Task: estimate the r2SCAN+D3 result for Lu$_2$Si$_3$O$_9$ in P$\bar{6}$2m, #189.
Answer: net magnetic moment μ 0.00 μB/atom

Q: What does vdW-DF-cx give for SnLiN in P6$_3$mc, #186?
A: The net magnetic moment μ is 0.00 μB/atom.

Q: What does PBE give for HoBaAgTe$_3$ in Cmcm, #63 (remark: 4f moments left out)?
A: The net magnetic moment μ is 0.00 μB/atom.

Task: estimate the PBE result for AlIrTh in Pnma, #62.
Answer: net magnetic moment μ 0.00 μB/atom

Task: estimate the PBE result for LiWN2 in P63/mmc.
Answer: net magnetic moment μ 0.00 μB/atom

Q: What does PBE give for baddeleyite TiO$_2$?
A: The net magnetic moment μ is 0.00 μB/atom.

Q: What does r2SCAN give for Ni2In-type GaPtMn?
A: The net magnetic moment μ is 1.36 μB/atom.
In the lab, GaPtMn (P63/mmc) shows a saturation moment per atom of 0.8767 μB (Ni2In type, powder, 4 K, VSM magnetometry).

Task: estimate the r2SCAN result for Zr4CoP in P4/mcc (remark: the magnetic order is undecided).
Answer: net magnetic moment μ 0.01 μB/atom